kesterite Cu2ZnSnSe4 (space group I-4), -2% uniaxial strain along [001] by r2SCAN meta-GGA (remark: without LO-TO splitting) → highest optical phonon frequency at Γ 226 cm-1; vs measured: unstrained Cu2ZnSnSe4 (I-4): highest zone-centre phonon 236 cm⁻¹ (powder, Raman)